First-principles data

Compound	Space group	Case	measured	Theory	Remark	Result
SnGe4	Cm	Al substituting for Sn (site 1 of 2), 1 in 6	-	r²SCAN	-	a 13.66 Å; b-axis lattice constant 4.105 Å; c-axis lattice parameter 10.13 Å; mean distance between the dopant and its 4 nearest neighbours 2.482 Å; ΔV/V (per-atom volumes) -1.436 %
monoclinic ordered Cd₀.₇₅Hg₀.₂₅Se	No. 6	-	-	r²SCAN	-	a 7.097 Å; b-axis lattice constant 4.351 Å; c-axis lattice parameter 7.524 Å
tetragonal Ti₃GeO₈	No. 115	-	-	r²SCAN	-	a 3.736 Å; c-axis lattice parameter 9.635 Å
Co4Pt5Ni4	P-1	Ga substituting for Co, 1 in 8	-	GGA-PBEsol	-	a 3.671 Å; b-axis lattice constant 6.916 Å; c-axis lattice parameter 6.893 Å; mean distance between the dopant and its 12 nearest neighbours 2.632 Å; ΔV/V (per-atom volumes) 0.849 %
MoN	P63/mmc	Gd substituting for Mo (site 1 of 2), 1 in 16	-	GGA-PBEsol	-	a 2.854 Å; c-axis lattice parameter 11.38 Å; mean distance between the dopant and its 6 nearest neighbours 2.312 Å; ΔV/V (per-atom volumes) 2.272 %
monoclinic Pd₂Au₂Cu	No. 12	Cd at the Pd position (Cd_Pd) (next to 7 Au, 3 Cu and 2 Pd), doped with 25% cadmium	-	r²SCAN	-	a 8.851 Å; b-axis lattice constant 4.002 Å; c-axis lattice parameter 8.905 Å; mean distance between the dopant and its 12 nearest neighbours 2.846 Å; ΔV/V (per-atom volumes) 2.841 %
γ-Sr₂GeSe₄	-	Cl at the Se position (Cl_Se) (3-fold site), sublattice concentration 1/16	-	HSE	-	a 10.66 Å; b-axis lattice constant 10.59 Å; c-axis lattice parameter 7.470 Å; ΔV/V (per-atom volumes) 1.817 %
monoclinic In₂GaAl₃Sb₆	No. 6	-	-	r²SCAN	-	a 7.706 Å; b-axis lattice constant 4.451 Å; c-axis lattice parameter 10.90 Å
orthorhombic PtNi₅Al₆	No. 47	-	-	r²SCAN	-	a 2.922 Å; b-axis lattice constant 5.776 Å; c-axis lattice parameter 8.677 Å
brookite titanium dioxide	-	-	a = 5.138 Å (single crystal, 298 K, single-crystal X-ray diffraction, on the paper's own axes), density = 4.14 g/cm³ (brookite, printed as specific gravity)	r²SCAN	-	a 5.151 Å; b-axis lattice constant 9.194 Å; c-axis lattice parameter 5.458 Å; ρ 4.104 g cm⁻³; average nearest-neighbor distance 1.889 Å; shortest interatomic contact 1.872 Å
tetragonal MgRhZn	No. 107	-	-	r²SCAN	-	a 3.131 Å; c-axis lattice parameter 9.118 Å
A15 Nb3Al	Pm-3n	Pt substituting for Al, 12.5% Pt	-	r²SCAN	-	a 5.181 Å; mean distance between the dopant and its 12 nearest neighbours 2.905 Å; ΔV/V (per-atom volumes) -0.215 %
SrAu2Sn2	P21/m	-	-	r²SCAN	-	a 4.752 Å; b-axis lattice constant 4.670 Å; c-axis lattice parameter 11.36 Å; ρ 9.480 g cm⁻³; average nearest-neighbor distance 2.870 Å; lattice parameter β (conventional cell) 91.60 deg
orthorhombic trimanganese silicide	No. 59	-	Mn3Si (cubic, Fm-3m): density = 6.6 g/cm³ (theoretical density)	GGA-PBEsol	doubtful	a 4.082 Å; b-axis lattice constant 5.029 Å; c-axis lattice parameter 4.244 Å; ρ 7.353 g cm⁻³; average nearest-neighbor distance 2.421 Å; shortest interatomic contact 2.413 Å
monoclinic silver carbonate	No. 11	-	a = 4.852, b = 9.549, c = 3.254 Å (295 K, synchrotron X-ray powder diffraction, on the paper's own axes), density = 6.077 g/cm³ (monoclinic, 293 K)	r²SCAN	-	a 3.174 Å; b-axis lattice constant 9.658 Å; c-axis lattice parameter 4.906 Å; ρ 6.101 g cm⁻³; average nearest-neighbor distance 1.599 Å; lattice parameter β (conventional cell) 93.61 deg
orthorhombic NbCl₂BrI	No. 71	S at the Cl position (S_Cl), sublattice concentration 1/12	-	r2SCAN+D3(BJ)	-	a 7.426 Å; b-axis lattice constant 8.163 Å; c-axis lattice parameter 9.553 Å; mean separation between the doped site and its nearest neighbour (NN) 2.159 Å; ΔV/V (per-atom volumes) 0.373 %
rhombohedral In₂Al₅As₇	No. 160	Pb at the In position (Pb_In) (site 1 of 2), sublattice concentration 1/6	-	r²SCAN	-	a 4.102 Å; c-axis lattice parameter 71.02 Å; mean distance between the dopant and its 4 nearest neighbours 2.747 Å; ΔV/V (per-atom volumes) 1.017 %
monoclinic ZrTaSn₂S₈	No. 10	Sb at the Sn position (Sb_Sn) (site 2 of 2), sublattice concentration 1/4	-	r2SCAN+D3(BJ)	-	a 6.234 Å; b-axis lattice constant 3.584 Å; c-axis lattice parameter 11.81 Å; mean distance between the dopant and its 6 nearest neighbours 2.605 Å; ΔV/V (per-atom volumes) 0.624 %
hexagonal TaWIr₆	No. 187	-	-	r²SCAN	-	a 5.526 Å; c-axis lattice parameter 4.421 Å
tetragonal ordered CsCaP₀.₅As₀.₅	No. 99	Na at the Ca position (Na_Ca), sublattice concentration 1/8	-	r²SCAN	-	a 5.128 Å; c-axis lattice parameter 8.188 Å; mean distance between the dopant and its 4 nearest neighbours 2.990 Å; ΔV/V (per-atom volumes) -0.285 %
tetragonal MgSc₄Zr	No. 123	Lu at the Sc position (Lu_Sc) (next to 8 Sc and 4 Zr), sublattice concentration 1/16	-	r²SCAN	-	a 3.254 Å; c-axis lattice parameter 13.75 Å; mean distance between the dopant and its 12 nearest neighbours 3.279 Å; ΔV/V (per-atom volumes) 0.709 %
MgCdZnO3	P2/m	Ga substituting for Zn (site 2 of 2), 25% Ga	-	r²SCAN	-	a 5.481 Å; b-axis lattice constant 3.129 Å; c-axis lattice parameter 7.670 Å; mean distance between the dopant and its 6 nearest neighbours 2.031 Å; ΔV/V (per-atom volumes) 1.042 %
trigonal MgCd₂S₃	No. 156	-	-	r²SCAN	-	a 4.107 Å; c-axis lattice parameter 10.06 Å
orthorhombic B₅N₄P	No. 44	Si at the N position (Si_N) (site 2 of 2), sublattice concentration 1/20	-	r²SCAN	-	a 2.696 Å; b-axis lattice constant 13.70 Å; c-axis lattice parameter 3.894 Å; mean distance between the dopant and its 4 nearest neighbours 1.858 Å; ΔV/V (per-atom volumes) 3.416 %